r2SCAN predicts that zinc-blende BP in F-43m has a cell volume per atom of 12 Å³ per atom. Experimentally, it has a volume of 11.77 Å³/atom (diffraction).
r2SCAN gives MoGe2 in Pnma a cell volume per atom of 16 Å³ per atom. As measured, MoGe2 (Pnma) has a volume of 15.65 Å³/atom (diffraction).
r2SCAN gives Al4SnO8 in C2/m a cell volume per atom of 11 Å³ per atom.
r2SCAN gives orthorhombic Ni2Si in Pnma a cell volume per atom of 11 Å³ per atom. In the lab, it shows a volume of 10.92 Å³/atom (diffraction).
r2SCAN gives tetragonal AlCrSbO6 in P42nm a cell volume per atom of 10 Å³ per atom.
r2SCAN+rVV10 predicts that monoclinic Pb5Bi2S8 in C2/m has a cell volume per atom of 26 Å³ per atom.
r2SCAN+rVV10 gives Li4P2O8·4H2O in P21/c a cell volume per atom of 9 Å³ per atom.
r2SCAN predicts that Ba3Ta5O15 in P4/mbm has a cell volume per atom of 14 Å³ per atom.
r2SCAN predicts that Sr3Sc4O9 in R3 has a cell volume per atom of 14 Å³ per atom.
r2SCAN gives FeIr4Al5 in P4/mmm a cell volume per atom of 13 Å³ per atom.
r2SCAN+U gives monoclinic CaFeO(AsO4) in C2/c a cell volume per atom of 12 Å³ per atom.
r2SCAN+U predicts that monoclinic Li4Ni3Sn3Nb2O16 in Cm has a cell volume per atom of 11 Å³ per atom.